Calculated properties

formula; space group; system; method; remark; result; measured
tetragonal HfOs₄Zn₂Ge (hafnium osmium zinc germanide); No. 123; -; PBEsol; -; formation energy per atom 0.04 eV per atom; -
NbW2S5Te; Cm; -; r²SCAN+rVV10; doubtful: it includes the strain energy of another functional's geometry; formation energy per atom -0.89 eV per atom; -
MgHfN2; P3m1; -; vdW-DF-C09; -; formation energy per atom -1.75 eV per atom; -
2Ha-tantalum diselenide; -; under uniaxial strain of -1% in the [11-20] direction; optB88-vdW; -; density of states N(E) averaged over approximately EF ± 0.2 eV 0.827 states/eV per atom; -
triclinic intermetallic CaEuMg₄Cu₄; No. 2; -; PET-OMat-S (machine-learned potential); -; formation energy per atom -0.11 eV per atom; -
Sr2Pt3LiAs4; P-4m2; on the lattice of Sr2Pt3LiSb4; LDA; doubtful; density of states N(E) averaged over approximately EF ± 0.2 eV 0.381 states/eV per atom; -
tetragonal intermetallic Sr₂Pd₂Ag; No. 127; -; PET-OMAD-S (machine-learned potential); -; frequency of the lowest Γ-point optical mode (negative values denote imaginary frequencies) 44.98 cm^-1; -
monoclinic Mo₄ZrSTe₉; No. 8; -; r²SCAN; -; computed band gap Eg 0.00 eV; -
triclinic C₄H₅BrN₂O; No. 2; at a pressure of 3 GPa; rVV10; -; cell volume per atom 9.4 Å^3/atom; C4H5BrN2O (P-1) at ambient pressure: volume = 11.53 Å³/atom (293 K, diffraction)
bcc iron; No. 229; parallel (FM) spin order; MS-B86bl; -; "density of states N(E) averaged over approximately EF ± 0.4 eV 0.876 states/eV per atom; spin polarization near the Fermi level 32.44 %; largest atomic spin magnetic moment 2.183 μ_B"; Fe (Im-3m): ordered moment = 2.2 μB (for Fe, neutron scattering)
tetragonal Pt₅PbGe (platinum lead germanide); No. 123; -; PBEsol; -; cell volume per atom 16.6 Å^3/atom; -
rhombohedral Pb₂CdSnSe₄ (lead cadmium tin selenide); No. 160; -; HSE06; -; computed band gap Eg 0.68 eV; -
trigonal CaNa₂Se₂ (calcium sodium selenide); No. 164; -; PET-OMAD-S (machine-learned potential); -; frequency of the lowest Γ-point optical mode (negative values denote imaginary frequencies) 90.25 cm^-1; -
VMo2TaSe8; P3m1; +1.5% uniaxial strain along [11-20]; HSE06; -; largest atomic spin magnetic moment 1.326 μ_B; -
orthorhombic chlorine (Cl); No. 64; at a pressure of 3 GPa; GW (G0W0@HSE06); -; computed band gap Eg 6.02 eV; -
orthorhombic tin selenide (SnSe); No. 44; -; LDA; doubtful: it includes the strain energy of another functional's geometry; formation energy per atom -0.42 eV per atom; SnSe (Pnma): formation enthalpy = -21.7 kcal/mol (298 K, hot-zone calorimetry)